Simulation summary

compound	symmetry	case	theory	volume per atom [Å³ per atom]	experiment
U2OsC2	I4/mmm, no. 139	+3.6% biaxial strain in the (001) plane	DFT-LDA	14.9	-
Mg2ZnO3	P-3m1, no. 164	-	SevenNet-l3i5 (machine-learned potential)	9.8	-
Ba3In4O9	R32, no. 155	-	r²SCAN	15.5	-
CH6N4O4	P21/c, no. 14	at 6 GPa	r2SCAN+D3(BJ)	7.2	CH6N4O4 (P21/c) at ambient pressure: volume 9.09 Å³/atom (296 K, diffraction)
ZrTiIr4Cu2	P4/mmm	at 6 GPa	r²SCAN	14.1	-
ZrTa2NiSi4	Pmm2, no. 25	at 3 GPa	HSE	14.9	-
Cd6BeTe7	R3m	-	r²SCAN	33.5	-
BiAs2InSe2Te4	Pm, no. 6	-1.5% biaxial strain in the (001) plane	r2SCAN+rVV10	28.9	-
PbS3	P21/m	at 3 GPa	rev-vdW-DF2	22.6	-
zirconium germanate (ZrGeO4)	I41/amd, no. 141	-	PET-OMat-S+D3(BJ) (machine-learned potential)	11.9	ZrGeO4 (I41/a): volume 10.41 Å³/atom (diffraction)
IrCu3	C2/m, no. 12	-	vdW-DF-C09	12.2	-
GaAlS3	Cmc21	-0.75% biaxial strain in the (010) plane	PET-OMAD-S+D3(BJ) (machine-learned potential)	18.3	-
Ba2YAgO4	P4/mmm, no. 123	-	rSCAN	20.1	-
Hf3TaP4	P3m1, no. 156	-	BEEF-vdW	17.6	-
C8H18N2Te4	C2/m	-	rVV10	13.4	-
Hf2InTe4	P2/m	+3% uniaxial strain along [010]	r²SCAN	34.4	-
R-phase NiTi	P-3, no. 147	+1% biaxial strain in the (0001) plane	HSE	13.4	unstrained NiTi (P-3): volume 13.66 Å³/atom (diffraction)
CrPd3	I4/mmm	-	rMS-RPBEl	14.6	-
AuIn4	I41/a, no. 88	-	PET-OMat-S (machine-learned potential)	25.6	-
Hg2GeTe4	I-4, no. 82	-	MACE-MPA-0 (machine-learned potential)	35.0	-
TiCoPtAl	P4222, no. 93	-	MACE-MPA-0 (machine-learned potential)	14.0	-
PbCdSe2	Pmmn, no. 59	-	DFT-LDA	27.1	-
Pd7Al3	C2/m	-1.6% biaxial strain in the (010) plane	r²SCAN	14.2	-
CrNbN2	Cm, no. 8	-	GGA-PBEsol	9.6	-
C28H12F4N4O2S2	P-1	-	r2SCAN+D3(BJ)	10.9	volume 11.58 Å³/atom (298 K, diffraction)
Mg3Sn3Se4Te2	C2/m, no. 12	-	r²SCAN	26.1	-
Ta2W3Sn	Cmmm, no. 65	-	PET-OMat-S (machine-learned potential)	17.5	-
Cu2Ga4AsPSe4	C222	-	r²SCAN	21.7	-
B5PAs2Sb2	I-4m2, no. 119	-	PET-OMAD-S (machine-learned potential)	14.7	-
epsilon-tellurium tetraiodide	-	+0.75% uniaxial strain along [001]	r2SCAN+D3(BJ)	42.9	-
PdAu5Cu4	Cmmm, no. 65	-	HSEsol	14.5	-
RuPt	Pm-3m, no. 221	-	DFT-LDA	14.2	-